Within r2SCAN+SOC, Nb<sub>2</sub>Pt<sub>3</sub>Zn (P4/mmm) is found to have a volume of 15.5 Å³/atom.

Within DFT-PBEsol, Y<sub>6</sub>P<sub>3</sub>TeSe<sub>2</sub> (C2/m) is found to have a volume of 23.4 Å³/atom.

Within PET-MAD-S 1.6 (machine-learned potential), Au4Ag2ZnCd (I4/mmm) (+3% uniaxial strain along [110], other dimensions held) is found to have an energy relative to the unstrained cell of 5.086 meV/atom and a uniaxial stress, positive in tension of 2.969 GPa.

Within DFT (r2SCAN), ordered Sc<sub>0.4</sub>In<sub>0.2</sub>Al<sub>0.4</sub>N (C2/m) (ε<sub>biax</sub> = +2% in the (001) plane, all other strains zero) is found to have a calculated smallest direct gap of 2.410 eV.

N (P4<sub>2</sub>/mnm) (at 3 GPa) was studied in r2SCAN+D3(BJ), where its lowest optical phonon at the zone centre (negative if imaginary) equals 98.58 cm⁻¹.

Within DFT (r2SCAN), PbSnO3 (R-3) (at 9 GPa) is found to have a change in volume of -16.22 %.

ordered Ga<sub>0.25</sub>Sc<sub>0.25</sub>In<sub>0.5</sub>N (Cm) (ε<sub>biax</sub> = +2% in the (100) plane, all other strains zero) was studied in DD-r2SCANH, where its calculated band gap equals 2.02 eV.

Bi<sub>2</sub>SiO<sub>5</sub> (Cmc2<sub>1</sub>) (-1% [100] uniaxial strain) was studied in hybrid DFT (HSE06), where its calculated band gap equals 3.96 eV.

ReAlSn (I4mm) was studied in SevenNet-0 (machine-learned potential), where its lowest optical phonon at the zone centre (negative if imaginary) equals 85.73 cm⁻¹.

Within MACE-MPA-0 (machine-learned potential), La<sub>2</sub>Y<sub>3</sub>LiS<sub>8</sub> (P1) (remark: doubtful: the cell and its end members may not have kept one structure) is found to have an energy of mixing from La5LiS8 and Y5LiS8 in the I-4 structure of 13.86 meV/atom.

BaRhO<sub>6</sub>I (P312) (applied [11-20]–[0001] shear of +6.75%) was studied in MACE-MPA-0+D3(BJ) (machine-learned potential), where its energy relative to the unstrained cell equals 6.169 meV/atom and its shear stress equals 1.734 GPa.

Zr3CdC (Pm-3m) was studied in DFT (LDA), where its formation energy equals -0.52 eV/atom.

Within DFT-PBEsol, SnB<sub>2</sub>TiO<sub>6</sub> (R-3) is found to have a calculated smallest direct gap of 2.022 eV.

Within hybrid DFT (HSE06), TaPt<sub>3</sub> (P4/mmm) is found to have a formation energy of -0.54 eV/atom.

Within PBEsol+D3, AgIn2AsS2 (I-4m2) (at 4 GPa) (remark: without LO-TO splitting) is found to have a highest zone-center phonon of 325 cm-1.

Within r2SCAN+rVV10, stannite Ag<sub>2</sub>CoSnS<sub>4</sub> (remark: not the ground state) is found to have a calculated band gap of 0.39 eV.

Within DFT-PBEsol, ZnScS2 (R-3m) is found to have a density of states within about 0.2 eV of the Fermi level of 0.553 states/eV per atom, a mean Fermi velocity of 3.154 10⁵ m/s, a shear modulus (Hill average) of 47.36 GPa, a Young's modulus (Hill average) of 119.5 GPa, an elastic constant C11 of 153.2 GPa and an elastic constant C12 of 51.86 GPa.

Within rVV10, ordered Hf<sub>0.5</sub>Ti<sub>0.5</sub>SeTe (P3m1) ((0001) biaxial strain, ε = +2%) is found to have a volume of 27.8 Å³/atom.

Within DFT-PBEsol, Cs<sub>2</sub>AgAuTe<sub>2</sub> (P-6m2) (+1% strain along [0001], no Poisson relaxation) (remark: without LO-TO splitting) is found to have a highest zone-center phonon of 144 cm-1.

Within DFT-PBEsol, CuIn<sub>4</sub> (Pm-3m) is found to have a Drude plasma energy (mean over directions) of 7.169 eV and a resistivity times mean free path, ρλ (mean over directions) of 10.76 10⁻¹⁶ Ω m².

Within DFT-PBEsol, Cu<sub>3</sub>Y<sub>3</sub>SeS<sub>5</sub> (P31m) is found to have a lowest optical phonon at the zone centre (negative if imaginary) of 32.84 cm⁻¹.

Within DFT-PBEsol, Al<sub>4</sub>BAs<sub>3</sub>Sb<sub>2</sub> (R3m) (at 0.5 GPa) is found to have a lowest optical phonon at the zone centre (negative if imaginary) of 36.77 cm⁻¹.

Within DFT (r2SCAN), L12 VPt<sub>3</sub> is found to have a lattice constant a of 3.898 Å, a density of 17.84 g/cm³, a mean distance to the nearest neighbour of 2.756 Å, a shortest distance from Pt to its first shell of neighbours of 2.756 Å and a longest distance from Pt to its first shell of neighbours of 2.756 Å. As measured, VPt3 (Pm-3m) has a = 3.87 Å (diffraction).

Within DFT-PBEsol, K<sub>6</sub>Hg<sub>3</sub>O (C2/m) is found to have a density of states within about 0.2 eV of the Fermi level of 0.525 states/eV per atom.

ZrSn<sub>5</sub>O<sub>3</sub> (P31m) was studied in PET-OMat-S (machine-learned potential), where its volume equals 23.5 Å³/atom.

Cu<sub>2</sub>InScO<sub>4</sub> (P2/m) (at the lattice parameters of Cu<sub>2</sub>InAlO<sub>4</sub>) was studied in DD-PBE0, where its calculated smallest direct gap equals 3.383 eV.

Within DFT-PBEsol, Hg3ZnSe2Te2 (Amm2) (on the lattice of Cd3ZnSe2Te2) is found to have a lowest optical phonon at the zone centre (negative if imaginary) of 13.36 cm⁻¹.

Within SCAN+rVV10, MnRuNiAl (F-43m) (+1.5% [001] uniaxial strain) is found to have a calculated band gap of 0.00 eV.

Within DFT-PBEsol, CsNO<sub>3</sub> (R32) is found to have a formation energy of -1.12 eV/atom. Experiment gives CsNO3 (P31) a formation enthalpy of -121.14 kcal/mol (298 K).

Within DFT (r2SCAN), Ge<sub>2</sub>O (P-3m1) is found to have a density of 5.977 g/cm³, a mean distance to the nearest neighbour of 2.285 Å, a lattice constant a of 2.872 Å, a lattice constant c of 6.273 Å and a mean distance from the Ge site to its 3 nearest neighbours of 2.285 Å.

ordered MgS<sub>0.2</sub>Se<sub>0.8</sub> (Immm) (at 4 GPa) was studied in DFT (r2SCAN) (remark: without LO-TO splitting), where its highest zone-center phonon equals 338 cm-1.

Pt<sub>2</sub>NiIn (P4/mmm) was studied in DFT (r2SCAN), where its calculated band gap equals 0.00 eV.